DFT results

formula & space group & case & functional & remark & average volume per atom [Å3/atom] & measured \\
\hline
Ru$_{3}$Al$_{2}$Sn & #164 & - & PBEsol & - & 14 & - \\
NaInZrF$_{6}$ & #149 & - & PET-MAD-S 1.6 (machine-learned potential) & - & 19 & - \\
ScCd$_{3}$AlO$_{6}$ & #160 & - & PBEsol & - & 13 & - \\
Mg2Hf2Ti & I4/mmm & - & WC & - & 21 & - \\
KRbTl$_{2}$O$_{2}$ & #8 & (010) plane strained biaxially by -2.4% & PBEsol & - & 23 & - \\
SrCoO$_{6}$Br & #149 & uniaxial [0001] strain of +0.5% & r2SCAN & - & 12 & - \\
inverse Heusler Mn$_{2}$NiGa & #216 & - & PBEsol & doubtful & 12 & - \\
HfV$_{5}$ & #65 & - & r2SCAN & - & 15 & - \\
TiNb2N & P4/nmm & - & TM & - & 14 & - \\
CsO$_{3}$I & #160 & - & PBEsol & - & 20 & volume 20.37 Å³/atom (296 K, diffraction) \\
cubic perovskite strontium metasilicate & - & - & SG4 & - & 10 & SrSiO3 (C2/c): volume 14.92 Å³/atom (293 K, diffraction) \\
Ag$_{2}$ZnSiTe$_{4}$ & #121 & - & r2SCAN+rVV10 & - & 29 & - \\